1. BaZrO3 (Imma): r²SCAN+rVV10 E_form -3.67 eV per atom; vs lab value: BaZrO3 (cubic, Pm-3m): formation enthalpy -1769 kJ/mol (298 K)
2. V4HO5 (P2/c): r²SCAN+U calculated density 4.69 g/cm³, ΔE vs. competing phases 49 meV per atom
3. NiCr2O4 (P2/m): r²SCAN+U volume per atom 10.1 Å³ per atom; vs lab value: NiCr2O4 (I41/amd): volume 10.07 Å³/atom (diffraction)
4. CsCuMg2Se3 (P4_2/mmc): r²SCAN+rVV10 calculated density 4.32 g/cm³, ΔE vs. competing phases 105 meV per atom, cohesive energy (E_coh) 3.51 eV per atom
5. Ra2GaNbO6 (Fm-3m): DD-r²SCANH with spin-orbit coupling calculated VBM–CBM gap 5.25 eV
6. CuCoSCl (I2_12_12_1): a test of r²SCAN's magnetic order (no splitting calculated) mean AM spin splitting at the HSE06 level 0.000 eV
7. ScCrO2 (R-3m): r²SCAN+U calculated VBM–CBM gap 0.38 eV
8. MnOsP (P-6): r2SCAN net magnetic moment μ 0.00 μB/atom
9. ReGaSi (P4/mmm): r2SCAN E_form -0.22 eV per atom
10. LaSn2IBr6 (P2_1): HSE06 calculated VBM–CBM gap 3.57 eV
11. rock-salt LuSe (Fm-3m): PBE E_form -1.52 eV per atom
12. LiLu5S8 (P-1): r2SCAN net magnetic moment μ 0.00 μB/atom
13. MgCr2O7 (C2): PBE E_form -1.92 eV per atom
14. LaRhIn4 (Pmma): r2SCAN E_form -0.60 eV per atom
15. Tl2AgCuF6 (Fm-3m): HSE06 net magnetic moment μ 0.00 μB/atom
16. Np2Co3Si (P63/mmc): r2SCAN volume per atom 14.3 Å³ per atom